DFT results

1. NiFe (C2/m): PBEsol volume 10.8 Å³/atom; vs observed: NiFe (P4/mmm): volume = 11.49 Å³/atom (diffraction)
2. lithium zinc bromide (P4̄2m): PBEsol volume 26.6 Å³/atom; vs observed: Li2ZnBr4 (Pnma): volume = 24.79 Å³/atom (diffraction)
3. CaNiSiGe2 (I4mm): PBEsol volume 17.1 Å³/atom
4. Y2ZrScP2 (Immm), +1.6% biaxial strain in the (001) plane: OFR2 volume 20.9 Å³/atom
5. KTlCu₄Nb₂S₈ (Pm), -2% (100) biaxial strain: PBEsol volume 21.7 Å³/atom
6. Ge₂Si (I4₁/amd), +2% (110) biaxial strain: GFN1-xTB (tight binding) volume 24.0 Å³/atom
7. Ba₂LaNbO₆ (I4/m), under uniaxial strain of +1.6% in the [100] direction: r²SCAN volume 16.3 Å³/atom; vs observed: unstrained Ba2LaNbO6 (C2/m): volume = 15.61 Å³/atom (300 K, diffraction)
8. ScI3 (R-3): r2SCAN+D3(BJ) volume 38.3 Å³/atom
9. Co₄Al₂InGe (Pmmm): HSE06 (remark: doubtful) volume 12.6 Å³/atom
10. HfZrZnIn (P4mm): PET-OMAD-S (machine-learned potential) volume 19.3 Å³/atom
11. MnAlF₅ (Immm), +1.6% (100) biaxial strain: r2SCAN+rVV10 volume 12.3 Å³/atom; vs observed: unstrained MnAlF5 (Cmcm): volume = 12.03 Å³/atom (diffraction)
12. Sr₂ScSbO₆ (I4/m): r2SCAN+D3(BJ) volume 12.9 Å³/atom
13. V₅Fe (P4/mmm): MACE-MPA-0 (machine-learned potential) volume 12.9 Å³/atom
14. 3C-silicon carbide (F4̄3m): PET-OMat-S (machine-learned potential) volume 10.5 Å³/atom; vs observed: volume = 10.35 Å³/atom (diffraction)
15. monoclinic yttria, under uniaxial strain of +1.5% in the [100] direction: HSE06 volume 13.8 Å³/atom; vs observed: unstrained Y2O3 (Ia-3): volume = 14.89 Å³/atom (diffraction)
16. W₂Ti₂S₇Se (P3m1), +3% (0001) biaxial strain: GFN1-xTB (tight binding) (remark: doubtful: it relaxed to a cell whose proportions differ from the given one's by over 8%) volume 17.9 Å³/atom